BLYP run on CaB6 (calcium hexaboride) (Pm-3m) finished: computed band gap E_g = 0.00 eV [experimental value: band gap 1.15 eV (cubic hexaboride, single crystal, ARPES combined with RIXS and x-ray absorption)]
an optimally tuned hybrid with spin-orbit coupling run on corundum-type Ta2Mg4O9, with r2SCAN cell and atomic positions finished: computed band gap E_g = 7.09 eV
PBE0 run on SrGa2O4 (P21/c) finished: computed band gap E_g = 5.65 eV [experimental value: SrGa2O4 (phase not stated): optical gap 4.7 eV (optical absorption)]
vdW-DF3-opt2 run on olivine-type lithium nickel phosphate finished: computed band gap E_g = 1.32 eV [experimental value: optical gap 5.1 eV (powder, main absorption edge in diffuse reflectance)]
r²SCAN+D3 run on BaSrTi2O6 (Fm-3m) finished: computed band gap E_g = 2.24 eV [experimental value: BaSrTi2O6 (alloy, Pm-3m): band gap 3.46 eV (film, optical absorption edge)]
MS2 run on Ba2TiO4 (barium orthotitanate) (P2_1/c) finished: computed band gap E_g = 4.57 eV
r²SCAN+D4 run on monoclinic gallium(III) sulfide finished: computed band gap E_g = 2.38 eV [experimental value: band gap 3.4 eV]
PBE0 run on euclase (BeAlSiO5H) finished: computed band gap E_g = 8.28 eV
PBE0 run on PbFCl-type bismuth oxybromide finished: computed band gap E_g = 3.96 eV [experimental value: band gap 2.6 eV (approximate value)]
an optimally tuned hybrid with spin-orbit coupling run on orthorhombic lanthanum indate (Pnma), with r2SCAN cell and atomic positions finished: computed band gap E_g = 4.80 eV
HSE06 hybrid DFT run on tetragonal Pb2CsBr5 finished: computed band gap E_g = 3.92 eV [experimental value: optical gap 3.8 eV (powder, diffuse reflectance onset)]
PBE0 run on LaCuOSe (lanthanum copper oxyselenide) (P4/nmm) finished: computed band gap E_g = 3.37 eV [experimental value: band gap 2.8 eV (direct)]
GGA-PBE run on La4Cu6MnS10 (P-1) finished: computed band gap E_g = 1.25 eV
AM05 run on Cs2AgBiBr6 (Fm-3m) finished: computed band gap E_g = 1.19 eV [experimental value: band gap 1.95 eV (double perovskite)]
r²SCAN0 run on Cu3Ba2O4Cl2 (I4/mmm) finished: computed band gap E_g = 3.66 eV
B3LYP run on Tl2Te3 (Cc), on the r2SCAN+rVV10 structure finished: computed band gap E_g = 1.14 eV [experimental value: Tl2Te3 (C2/c): band gap 0.68 eV]
rev-vdW-DF2 run on zinc-blende magnesium sulfide finished: computed band gap E_g = 3.36 eV
AM05 run on perovskite neodymium scandate (remark: 4f levels left out) finished: computed band gap E_g = 4.37 eV [experimental value: NdScO3 (Pnma): band gap 5.52 eV (film, ellipsometry)]
LAK run on CuBa2TeO6 (C2/m) finished: computed band gap E_g = 1.51 eV
HSE06 hybrid DFT run on Rb4Ge(P2Se6)2 (Pca21), on the r2SCAN+rVV10 structure finished: computed band gap E_g = 2.26 eV [experimental value: Rb4Ge(P2Se6)2 (orthorhombic): band gap 2.0 eV]
B3LYP run on tarapacaite (potassium chromate) finished: computed band gap E_g = 4.84 eV
RPBE run on cubic barium fluoride finished: computed band gap E_g = 6.77 eV [experimental value: band gap 11.0 eV (cubic fluorite)]
r2SCAN meta-GGA run on akimotoite (MgSiO3) (R-3) finished: computed band gap E_g = 7.10 eV [experimental value: MgSiO3 (enstatite, Pbca): band gap 8.8 eV (300 K, normal-incidence specular reflectance)]
revPBE+D3 run on cotunnite-type strontium hydride (Pnma) finished: computed band gap E_g = 3.19 eV